r²SCAN+rVV10 gives ThTaN3 (space group Pnma) an average volume per atom of 13 A^3/atom.
r²SCAN gives Y2TeS (space group R3m) an average volume per atom of 25 A^3/atom.
r²SCAN predicts that FeNi12Ge3 (space group Im-3m) has an average volume per atom of 11 A^3/atom.
r²SCAN gives TlCu4Se3 (space group P4/mmm) an average volume per atom of 19 A^3/atom.
optB86b-vdW predicts that Sb2TeSe2 (space group R-3m) has an average volume per atom of 29 A^3/atom. In experiments on Sb2TeSe2 (R3m), the volume is 28.79 Å³/atom (diffraction).
r²SCAN+rVV10 predicts that AgIn3As2Te2 (space group P-4m2) has an average volume per atom of 31 A^3/atom.
r²SCAN gives LiSr2NH2 (space group Pnma) an average volume per atom of 17 A^3/atom.
r²SCAN predicts that ArCo12Al38 (space group Cm) (nonmagnetic calculation) has an average volume per atom of 14 A^3/atom.
r²SCAN gives rutile iron difluoride an average volume per atom of 12 A^3/atom. In experiments on FeF2 (P42/mnm), the volume is 12.16 Å³/atom (diffraction).
GGA-PBEsol predicts that D023 hafnium trialuminide (space group I4/mmm) has an average volume per atom of 17 A^3/atom.
r²SCAN+rVV10 gives NaLi6Sn2 (space group Pnnm) an average volume per atom of 19 A^3/atom.
r²SCAN+U+rVV10 predicts that MnV2O5 (space group Cmcm) has an average volume per atom of 13 A^3/atom.
r²SCAN predicts that Hf6CN (space group P-31c) has an average volume per atom of 18 A^3/atom.
HSE predicts that Ba3Sb2O6 (space group P-1) has an average volume per atom of 21 A^3/atom. Experimentally, Ba3Sb2O6 (P-1) has a volume of 20.26 Å³/atom (diffraction).
r²SCAN+rVV10 gives Zn3BeTe4 (space group P-43m) an average volume per atom of 27 A^3/atom.
r²SCAN gives Hf2Sb2H (space group C2/m) an average volume per atom of 19 A^3/atom.